vdW-DF2 run on Nb8Fe [Fmmm], at 2 gigapascals finished: computed energy gap = 0.00 eV
SCAN0 run on orthorhombic antiperovskite Sr3SiO, (001) plane strained biaxially by +2.4% finished: computed energy gap = 1.64 eV [observed: unstrained Sr3SiO (Pnma): band gap = 0.84 eV (powder, diffuse reflectance)]
evGW@r2SCAN run on TiSn3S7Se [R3m], +2% strain along [0001], no Poisson relaxation finished: computed energy gap = 1.68 eV
HSE06 run on SnGePb4 [P-3m1], at 2 GPa finished: computed energy gap = 0.00 eV